| formula | space group | case | functional | remark | result | experimental value |
|---|---|---|---|---|---|---|
| CuYPbS3 | Pnma, no. 62 | (001) slab | HSE06, as a correction to r2SCAN+rVV10 | - | HSE06-calculated ionization energy (IE) 4.62 eV; electron affinity χ of the lowest-energy surface calculated with HSE06 2.13 eV | - |
| Sr4Ag3Cd | Pmm2 | - | r2SCAN | - | volume per atom 32.6 A^3/atom | - |
| Mo6Ta5Hf | Immm, no. 71 | - | PBEsol | - | calculated density 13.91 g cm⁻³; E_hull (compound itself excluded from the hull) 29 meV per atom; density of states at the Fermi level 0.78 per eV per atom | - |
| Bi3YO6 | R-3, no. 148 | - | r2SCAN+rVV10 | - | calculated density 7.98 g cm⁻³; E_hull (compound itself excluded from the hull) 95 meV per atom; crystal binding energy relative to isolated atoms 4.82 eV per atom | - |
| AlGa2Fe6 | C2/m, no. 12 | (010) slab | r2SCAN | - | DFT-r2SCAN adsorption energy of atomic fluorine -0.757 eV | - |
| Pd2B | Pnnm, no. 58 | dilute-limit Tc incorporation | r2SCAN | - | enthalpy of solution of Tc substituting for Pd 0.65 eV; solution energy of Tc on the Pd site at saturation 1.52 eV; volume change per Tc atom substituting for Pd -0.1 Å^3; Tc_Pd–vacancy binding energy -0.28 eV | - |
| Cu4Pd15Sc | P4/mmm, no. 123 | F(i) defect | r2SCAN | - | E_bind (single F interstitial) 0.86 eV; relaxation volume of one F interstitial 13.9 Å^3; change in the cell's net magnetic moment due to a single fluorine interstitial 0.00 μ_B | - |
| Al3ZrSc12 | P-6m2, no. 187 | (10-11) slab | RPBE | on the second side of (10−11), next to Sc | RPBE energy barrier for N2 dissociation from the molecularly adsorbed state 0.45 eV; DFT-RPBE energy of side-by-side N2 dissociation products -5.64 eV | - |
| Ti5Se4 | I4/m | - | r2SCAN | the magnetic order is undecided | maximum magnetic moment on an individual atom 0.64 μ_B; magnetic polarization J 0.00 T; abs(P(EF)) 0.00 %; energy advantage of parallel spin alignment over the best alternative arrangement -4 meV per magnetic atom | - |
| AuLiI4 | P2_1/c, no. 14 | - | r2SCAN+D4 | - | modulus of rigidity (G) 8 GPa; Young's modulus of elasticity 19 GPa | - |
| B2 AlNi | - | - | r2SCAN | - | modulus of rigidity (G) 85 GPa; Young's modulus of elasticity 220 GPa | shear modulus 70 GPa (single crystal, aggregate average of measured single-crystal constants), Young's modulus 190 GPa |
| CaW2O6 | Pnma | - | HSE06 | - | calculated density 7.26 g cm⁻³; E_hull (compound itself excluded from the hull) 107 meV per atom | - |
| Zn3MgTe4 | I-42m, no. 121 | - | derived from HSE06, and from the study of doping limits (r2SCAN+rVV10, against HSE06's band edges) | - | separation of the n-type and p-type Fermi-level pinning energies 2.26 eV | - |
| Hf2TiN2 | P63mc | - | r2SCAN | - | bulk modulus K 208 GPa | - |
| β-NiZn | Pm-3m | - | r2SCAN | - | calculated density 8.89 g cm⁻³; E_hull (compound itself excluded from the hull) 11 meV per atom; crystal binding energy relative to isolated atoms 3.28 eV per atom; density of states at the Fermi level 0.38 per eV per atom | - |
| Pt2Ho2O7 | Fd-3m, no. 227 | - | HSE06 | 4f levels left out | calculated E_gap 3.17 eV | - |
| Ge4Se3S | P-1, no. 2 | - | r2SCAN+rVV10 | - | modulus of rigidity (G) 21 GPa; Young's modulus of elasticity 51 GPa | - |
| ilmenite-type ZnGeO3 | R-3 | - | r2SCAN | - | high-frequency dielectric constant ε∞ 4.01; lowest optical phonon frequency ω_opt(Γ) 132 cm⁻¹; maximum phonon frequency ω_max at Γ (with NAC) 709 cm⁻¹ | - |
| Mn8BiY7Te8O48 | P-1, no. 2 | - | r2SCAN+U | the magnetic order is undecided | total magnetic moment per atom 0.00 μB per atom | - |
| Ti2Sm2O5S2 | I4/mmm, no. 139 | - | HSE06 | 4f levels left out | calculated E_gap 1.99 eV | band gap 2.13 eV |
| HgAg2GeTe2S2 | Fmm2, no. 42 | - | r2SCAN+rVV10 | - | volume per atom 27.1 A^3/atom | - |
| Nb2Hf2C3 | C2/m, no. 12 | (31-1) slab | r2SCAN | - | surface energy γ 2.10 J/m² | - |
| Ag2GeTe2Se | Cmc21 | - | the study of doping limits (r2SCAN, against HSE06's band edges) | - | EF − EV at the p-type doping limit -0.03 eV | - |
| AgTl3Te2 | P2_1/c, no. 14 | (011) slab | r2SCAN+rVV10 | - | surface energy γ 0.40 J/m² | - |
| Zn16Mg7PbS24 | Pm, no. 6 | - | r2SCANh | - | calculated E_gap with SO coupling 2.92 eV; calculated density 3.62 g cm⁻³; E_hull (compound itself excluded from the hull) 36 meV per atom | - |
| PdPr2BaO5 | P4/mbm, no. 127 | - | HSE06 | without spin-orbit coupling | HSE06 Fermi surface complexity factor for electrons 5.1; HSE06 electron effective mass along the lightest direction 2.19 m_e; largest principal electron effective mass (HSE06) 3.31 m_e; minimum vertical separation between the two lowest conduction bands near the CBM (HSE06) 0.00 eV; assured Nv*K* for electrons (HSE06) 5.1; assured m*_DOS,e (HSE06) 7.27 m_e | - |
| RuPb15K8Cs8Cl48 | P-1, no. 2 | - | r2SCAN+rVV10 | - | total magnetic moment per atom 0.00 μB per atom | - |
| Ta4Sr5O15 | P-3m1, no. 164 | - | a search for hops corrected in HSE06 (with a learned potential, which alone relaxed some or all structures) | - | HSE06 migration barrier of interstitial Cu along the lowest-energy path 0.961 eV | - |
| ZnAg2SiO4 | Pc, no. 7 | (010) slab | r2SCAN | - | adsorption energy of H2O at a cation site -0.83 eV; adsorption energy of NH3 at a cation site -1.10 eV; cation-site adsorption energy of H2O relative to that of NH3 0.27 eV | - |
| NiV | I4_1/amd, no. 141 | (112) slab | r2SCAN | - | surface energy γ 2.38 J/m² | - |
| wolframite-type MoMnO4 | - | - | r2SCAN+U | - | volume per atom 11.4 A^3/atom | MoMnO4 (C2/m): volume 14.23 Å³/atom (diffraction) |
| Zn2CdS3 | Cc, no. 9 | - | HSE06 | - | calculated E_gap 2.83 eV | - |